B20 RuGe (P213), -1% uniaxial strain along [001] | r2SCAN | strain energy E_s: 0.698 meV atom⁻¹ | uniaxial stress σ (positive in tension): -1.587 GPa
Mo2Cr3Fe (R-3m), +3% uniaxial strain along [11-20], other dimensions held | r2SCAN | calculated energy gap: 0.00 eV
ZrTaC2 (R-3m, no. 166) | r2SCAN | volumetric mass density: 10.26 g/cm^3 | mean nearest-neighbour distance: 2.267 angstrom | unit-cell edge length a: 3.230 angstrom | unit-cell parameter c: 15.92 angstrom | average of the 6 shortest interatomic distances from the Zr site: 2.333 angstrom
Al4BAs5 (R3m, no. 160) | SevenNet-0 (machine-learned potential) | min. optical phonon freq. at Γ (imag. as negative): 50.92 1/cm
Pb3S2Se (Immm, no. 71) | LDA | calculated minimum vertical band gap: 0.271 eV
Fr2RhF5 (P4/mmm, no. 123), biaxially strained by -2% in the (001) plane | LDA | DOS near E_F (about ±0.2 eV): 0.827 states/eV per atom | spin polarization near E_F: -35.90 % | largest local magnetic moment (spin contribution): 0.227 μ_B
ordered Mg0.5Zn0.5O (P-4m2, no. 115) | PET-OMAD-S (machine-learned potential) | κ_l,avg (300 K): 38.76 W/(m K) | in-plane (⊥ c) lattice thermal conductivity at 300 K: 42.58 W/(m K) | c-axis lattice thermal conductivity at 300 K: 31.11 W/(m K) | average κ_L at 300 K (isotopically pure): 42.07 W/(m K)
ordered Sc0.5Al0.5N (Pmmm, no. 47) | r2SCAN | Debye characteristic temperature from elastic data: 989.0 K
RaSrPd2O6 (P3m1, no. 156) | LDA | hole effective mass m_h* harmonically averaged over directions: 2.859 m_e
ScB2C2 (I4/mcm, no. 140) | rev-vdW-DF2 | volume: 9.0 Å^3/atom
YScAg4 (C2/m, no. 12), biaxially strained by +0.5% in the (010) plane | r2SCAN | DOS near E_F (about ±0.2 eV): 0.383 states/eV per atom | strain energy E_s: 0.319 meV atom⁻¹ | half-trace of the in-plane stress tensor (compression negative): 0.553 GPa
Al3BAs3Sb (P3m1, no. 156) | HSE06 | ΔE_f: -0.15 eV atom⁻¹
LaIr2B2N (I4/mmm, no. 139), uniaxial strain ε = -0.8% along [001] | HSE03 (remark: without LO-TO splitting) | maximum zone-center phonon frequency (no LO-TO splitting): 1124 1/cm
InCu2Bi (Pmmn) | r2SCAN | bulk modulus B_0: 80 GPa
ordered In0.25Ga0.75P0.75Sb0.25 (R3m, no. 160), biaxially strained by -0.5% in the (0001) plane | r2SCAN | unit-cell edge length a: 4.035 angstrom | unit-cell parameter c: 39.99 angstrom | volumetric mass density: 4.758 g/cm^3 | mean nearest-neighbour distance: 2.420 angstrom | minimum distance from Sb to its nearest neighbors: 2.550 angstrom | longest Sb bond length in the first coordination shell: 2.642 angstrom
Sc3SeP2 (Immm, no. 71) | PBEsol | volume: 18.6 Å^3/atom
BaYAgSe3 (Cmcm) | HSE06 | calculated minimum vertical band gap: 2.392 eV
CrMn2Ni (P4/mmm, no. 123), +1.5% [100] uniaxial strain, lateral dimensions fixed | PBEsol (remark: doubtful) | total magnetic moment per atom: 1.06 Bohr magnetons per atom
Ca3La2 (R-3m, no. 166) | PET-OMat-S (machine-learned potential) | min. optical phonon freq. at Γ (imag. as negative): 31.65 1/cm
Rb2Pd3Se4 (Fmmm, no. 69) | PBEsol | isotropic shear modulus μ (Hill approximation): 8.63 GPa | Young's modulus (Voigt–Reuss–Hill average): 22.78 GPa | polycrystalline Poisson's ratio ν (Hill average): 0.319 | isotropic aggregate V_P: 2.401 km/s | transverse sound velocity v_t of the polycrystalline aggregate: 1.237 km/s
tantala (Ta2O5) (Cmmm, no. 65), biaxially strained by +1% in the (001) plane | r2SCAN | volume: 14.0 Å^3/atom [lab value: unstrained Ta2O5 (Pmmm): volume 12.73 Å³/atom (diffraction)]
zinc metasilicate (ZnSiO3) (Ibam, no. 72) | r2SCAN+D3(BJ)-ATM (remark: doubtful: it includes the strain energy of another functional's geometry) | ΔE_f: -2.45 eV atom⁻¹ [lab value: ZnSiO3 (phase not stated): formation enthalpy -1260 kJ/mol (298 K)]
ordered CdSe0.4Te0.6 (R3m, no. 160) | PBEsol | ΔE_f: -0.43 eV atom⁻¹
ReSTe (F-43m, no. 216) | PBEsol | volume: 21.0 Å^3/atom [lab value: volume 21.19 Å³/atom (diffraction)]